Simulation summary

orthorhombic VClF in Pmma / r²SCAN+U / average volume per atom: 18.0 Å³ per atom
orthorhombic BaInBi2 in Imm2 / GGA-PBE / mass per unit volume: 7.69 g/cm3 / energy above the convex hull of competing phases: 35 meV per atom / E_coh per atom: 2.78 eV/atom / DOS at EF: 0.44 per eV per atom
monoclinic Y2WO6 in P2_1 / GGA-PBE / mass per unit volume: 6.22 g/cm3 / energy above the convex hull of competing phases: 15 meV per atom / E_coh per atom: 6.98 eV/atom [expt.: Y2WO6 (P21/m): density = 6630 kg/m³]
monoclinic Ag2ZnSiS4 in Pc / HSE / computed Eg^dir: 3.07 eV [expt.: band gap = 3.28 eV (monoclinic, direct)]
tetragonal Na2NbF6 in P4_2/mnm / GGA-PBE / average volume per atom: 15.2 Å³ per atom [expt.: volume = 14.51 Å³/atom (diffraction)]
ReO3-type CaHfF6 / DD-r²SCANH with spin-orbit coupling / DD-r²SCANH Eg(min. direct) − Eg(fundamental): 0.00 eV
trigonal Bi4GeTe7 in P-3m1 / HSE / computed Eg^dir: 0.95 eV [expt.: band gap = 0.21 eV (electrical resistivity)]
Tl3Bi2Mn2Br13 in P1 / r²SCAN / mass per unit volume: 5.12 g/cm3 / E_coh per atom: 2.70 eV/atom
monoclinic Sr2Co(BO3)2 in C2/m / r²SCAN+U / largest site-resolved magnetic moment: 2.63 μ_B / magnetization: 0.00 T / energy of the lowest non-ferromagnetic order relative to the ferromagnetic state: -6 meV per magnetic atom
monoclinic YBi3O4S2 in Cm / rev-vdW-DF2 / mass per unit volume: 8.02 g/cm3 / energy above the convex hull of competing phases: 44 meV per atom
rhombohedral BaSrPI in R-3m, gap: G0W0, wavelength: 450, thickness: 500 / an independent-particle absorption spectrum (r²SCAN, shifted to G0W0's gap) / computed blueshift of the optical absorption onset from the electronic band gap: 0.01 eV / RI at 450 nm: 2.58 / optical anisotropy Δn (450 nm): 0.057
tetragonal Er2Pd5In in P4/mmm / r²SCAN / average volume per atom: 17.9 Å³ per atom
ThPa4P5 in I4/m / r²SCAN / mass per unit volume: 9.57 g/cm3 / energy above the convex hull of competing phases: 17 meV per atom / E_coh per atom: 6.34 eV/atom / DOS at EF: 0.91 per eV per atom
orthorhombic Au3Ga in Pmmn / r²SCAN / mass per unit volume: 15.82 g/cm3 / energy above the convex hull of competing phases: 64 meV per atom / E_coh per atom: 3.33 eV/atom / DOS at EF: 0.29 per eV per atom
Ca(OH)Cl·5H2O in P1 / r²SCAN+D3 / heat of formation: -1.32 eV/atom
hexagonal IrZnIn2 in P6_3/mmc / r²SCAN / mass per unit volume: 11.00 g/cm3 / energy above the convex hull of competing phases: 26 meV per atom / E_coh per atom: 3.59 eV/atom / DOS at EF: 0.21 per eV per atom
monoclinic KCoS2 in C2/c / r²SCAN+rVV10 / heat of formation: -0.81 eV/atom
monoclinic Na5NbO5 in C2/c / r²SCAN / heat of formation: -2.15 eV/atom
orthorhombic Li7Ag2Bi3 in Imm2 / r²SCAN / computed Eg: 0.07 eV
hexagonal Zr2SbP in P6_3/mmc / r²SCAN / magnetic moment: 0.00 Bohr magnetons per atom
tetragonal CsCuSnAs2 in I-4m2 / r²SCAN+rVV10 / average volume per atom: 26.5 Å³ per atom
cubic FeF3 in Pm-3m / G₀W₀@HSE06 / minimum spin-conserving direct band gap (HSE06+G0W0): 8.33 eV / exchange splitting of the conduction band minimum from G0W0 on top of HSE06: 0.00 eV / G₀W₀(HSE06) fundamental gap: 8.33 eV / valence band edge spin splitting (HSE06+G0W0): 0.00 eV
Pb7S2I10 in Pm / GGA-PBE / heat of formation: -0.60 eV/atom
rhombohedral BiSbO3 in R3m / GGA-PBE / magnetic moment: 0.00 Bohr magnetons per atom
cubic Rb2TiBr6 in Fm-3m / GGA-PBE / heat of formation: -1.50 eV/atom [expt.: formation enthalpy = -1517 kJ/mol, or -1.747 eV/atom]
BiTaSe3 in Pma2 / GGA-PBE / average volume per atom: 25.2 Å³ per atom
rhombohedral CuBr in R3m / HSE / computed Eg: 2.07 eV [expt.: CuBr (cubic, F-43m): band gap = 2.94 eV (293 K)]
monoclinic RbAg3Se2 in C2/m / r²SCAN+rVV10, from the elastic constants / longitudinal sound velocity vl (polycrystalline average): 2.96 km s⁻¹ / polycrystalline transverse sound velocity: 1.50 km s⁻¹ / Debye temperature θD calculated from elastic constants: 170 K
tetragonal MnSnO4 in I4_1md / r²SCAN+rVV10 / computed Eg^dir: 1.54 eV
cubic FeCrF6 in Fm-3m / r²SCAN+U / mass per unit volume: 3.28 g/cm3
tetragonal Mg2PdH4 in I-42m / r²SCANh / computed Eg^dir: 3.28 eV / mass per unit volume: 3.40 g/cm3 / energy above the convex hull of competing phases: 30 meV per atom
monoclinic Na5Mn6Pd12O36 in Cm / r²SCAN+U / mass per unit volume: 5.00 g/cm3 / DOS at EF: 0.10 per eV per atom